{"compound": "AlSbSe3", "space_group": "Cmc21", "system": "(010) surface", "method": "r2SCAN meta-GGA", "remark": "on (010), nearest to Al and Se", "barrier to splitting gaseous H2 in r2SCAN [eV]": 1.982}
{"compound": "USb2O6", "space_group": "C2/m", "method": "an optimally tuned hybrid (PBE-based, with a spin-orbit correction)", "calculated excess of the least direct gap over the band gap, by the optimally tuned hybrid [eV]": 0.00}
{"compound": "TiSnO4", "space_group": "Cmmm", "system": "Al-for-Ti substitution", "method": "the study of a defect (r2SCAN, against HSE06's band edges, with one trapped carrier's self-interaction removed)", "defect's formation energy in mid-gap, under the growth that favours it [eV]": 0.68}
{"compound": "Cu23Ag17", "space_group": "P1", "system": "interstitial H", "method": "r2SCAN meta-GGA", "binding energy of one added H atom [eV]": -0.26, "volume that one added H atom takes up [Å³]": 3.0, "change of the cell's net moment with one H atom added [μB]": 0.00}
{"compound": "La16VCu15Sb32", "space_group": "I-42m", "method": "r2SCAN+rVV10", "largest atomic moment [μB]": 2.26, "magnetisation [T]": 0.00, "size of the spin polarisation at Fermi level [%]": 0.00, "lead of parallel spins over the best other order [meV per magnetic atom]": -20}
{"compound": "Na2SrSnSe4", "space_group": "I-42m", "system": "(100)-oriented surface", "method": "DD-RSH-CAM, as a correction to r2SCAN+rVV10", "ionisation energy by DD-RSH-CAM [eV]": 7.09, "electron affinity by DD-RSH-CAM [eV]": 3.49}
{"compound": "Ge3Te4", "space_group": "R-3m", "method": "HSE06 hybrid DFT", "calculated band gap [eV]": 0.00}
{"compound": "Li2BaBi2", "space_group": "I4/mmm", "method": "r2SCAN+rVV10", "formation energy [eV per atom]": -0.82}
{"compound": "Ba3Sc4O9", "space_group": "R-3m", "system": "site: Ba2", "method": "r2SCAN+U ΔSCF, scaled to measurement", "energy of Ce³⁺'s lowest 4f-5d absorption [eV]": 2.80, "energy of Ce³⁺'s 5d-4f emission [eV]": 2.30}
{"compound": "scandium digermanide", "space_group": "Cmcm", "method": "r2SCAN meta-GGA", "mean energy of a set of vacancies [eV]": 1.43}
{"compound": "PdBe16Sn8Ge7As32", "space_group": "P2", "method": "r2SCAN meta-GGA", "formation energy [eV per atom]": -0.21}
{"compound": "Ca3Al2P4", "space_group": "C2/c", "method": "HSE06 hybrid DFT", "magnetic moment [μB per atom]": 0.00}
{"compound": "MgCd2ZnTe4", "space_group": "I-4", "method": "HSEsol", "formation energy [eV per atom]": -0.66}
{"compound": "Ti4C3", "space_group": "C2/m", "system": "(31-1)-oriented surface", "method": "r2SCAN meta-GGA", "surface energy [J/m²]": 1.98}
{"compound": "La5Pb3", "space_group": "P63/mcm", "system": "(0001)-oriented surface", "method": "DFT-LDA", "work function [eV]": 2.69}
{"compound": "Si2Te", "space_group": "Pmmn", "method": "optB86b-vdW", "volume [Å³ per atom]": 24.8}
{"compound": "Ag2BeSnS4", "space_group": "I-4", "system": "(110)-oriented surface", "method": "r2SCAN+rVV10", "surface energy [J/m²]": 0.79}
{"compound": "Nb7Ga24Pb", "space_group": "P4/mmm", "method": "r2SCAN meta-GGA", "magnetic moment [μB per atom]": 0.00}
{"compound": "Nb2Cr2C3", "space_group": "C2/m", "method": "GGA-PBEsol", "density [g/cm³]": 7.21, "energy above competing phases [meV/atom]": 11, "states at Fermi level [per eV per atom]": 0.53}
{"compound": "strontium monoaluminate", "space_group": "C2", "method": "r2SCAN+rVV10", "formation energy [eV per atom]": -3.36, "measured": "SrAl2O4 (P21): formation enthalpy = -3.442 eV/atom (298 K, Barin's thermochemical tables)"}
{"compound": "Li5NiNb6O18", "space_group": "P3", "method": "r2SCAN meta-GGA", "remark": "the magnetic order is undecided", "magnetic moment [μB per atom]": 0.03}
{"compound": "Ag8Cu8Hg7NiGe8S32", "space_group": "C2", "method": "r2SCAN meta-GGA", "magnetic moment [μB per atom]": 0.00}
{"compound": "Ca3IrZn2", "space_group": "Pnma", "system": "(102)-oriented surface", "method": "r2SCAN meta-GGA", "surface energy [J/m²]": 0.64}
{"compound": "Ba2LaInSe5", "space_group": "Cmc21", "method": "r2SCAN+rVV10", "density [g/cm³]": 5.52, "energy above competing phases [meV/atom]": 3, "cohesive energy [eV/atom]": 4.71}
{"compound": "AgAl3As2Te2", "space_group": "Cmm2", "method": "r2SCAN+rVV10", "magnetic moment [μB per atom]": 0.00}
{"compound": "V2SiC", "space_group": "P63/mmc", "method": "r2SCAN meta-GGA", "shear modulus [GPa]": 132, "Young's modulus [GPa]": 330}
{"compound": "TbBi3S6", "space_group": "P21/m", "system": "interstitial H", "method": "r2SCAN+rVV10, against HSE06's band edges", "remark": "4f levels left out", "defect's deepest level, from the nearer band edge [eV]": 0.48, "defect's donor level, below the conduction-band bottom [eV]": 0.48, "defect's acceptor level, above the valence-band top [eV]": 1.31}
{"compound": "CsWN2", "space_group": "Fd-3m", "method": "r2SCANh", "magnetic moment [μB per atom]": 0.12}
{"compound": "Sc2TeSe2", "space_group": "Immm", "method": "HSE06 hybrid DFT", "formation energy [eV per atom]": -1.74}
{"compound": "lithium tungsten oxide(IV)", "method": "r2SCAN meta-GGA", "volume [Å³ per atom]": 10.3, "measured": "volume = 10.36 Å³/atom (diffraction)"}
{"compound": "Bi2Se", "space_group": "P-3m1", "system": "(0001)-oriented surface, slab: large", "method": "BEEF-vdW, on RPBE's structures", "adsorption energy of H by BEEF-vdW [eV]": 1.10}
{"compound": "Ga2Sn2S5", "space_group": "Pna21", "system": "(100)-oriented surface", "method": "r2SCAN meta-GGA", "surface energy [J/m²]": 0.26}